Simulation summary

Formula & Symmetry & observed & Theory & Formation energy [eV per atom] \\
\hline
N1 Ti2 & R-3m, #166 & N1 Ti2 (P42/mnm): formation enthalpy -397.4 kJ/mol (handbook value quoted as experimental) & r2SCAN meta-GGA & -1.37 \\
Lu2 Mn7 O10 & Cmc21, #36 & - & r2SCAN+U & -2.45 \\
F6 Fe1 Li3 & R-3, #148 & - & r2SCAN+rVV10 & -2.96 \\
Na2 Ni1 O6 Os1 & P21/c, #14 & - & PBE+U & -1.52 \\
B1 Mo1 & Pnma, #62 & B1 Mo1 (phase not stated): formation enthalpy -21 kcal/mol (298 K) & r2SCAN meta-GGA & -0.48 \\
CsAgC2 & P4/mmm & - & r2SCAN meta-GGA & 0.32 \\
TlIn(CN2)2 & R-3m & - & r2SCAN+rVV10 & 0.04 \\
Ac1 Ge1 Rb1 Se4 & P21, #4 & - & r2SCAN+rVV10 & -1.42 \\
Ni7 O8 & C2/m, #12 & - & r2SCAN+U & -1.10 \\
Rb2PtAs2 & Cmcm & - & r2SCAN+rVV10 & -0.60 \\
Li3 Mg8 Si4 & Pm-3m, #221 & - & r2SCAN meta-GGA & -0.06 \\
Ni4BeB & P4/mcc & - & r2SCAN meta-GGA & -0.27 \\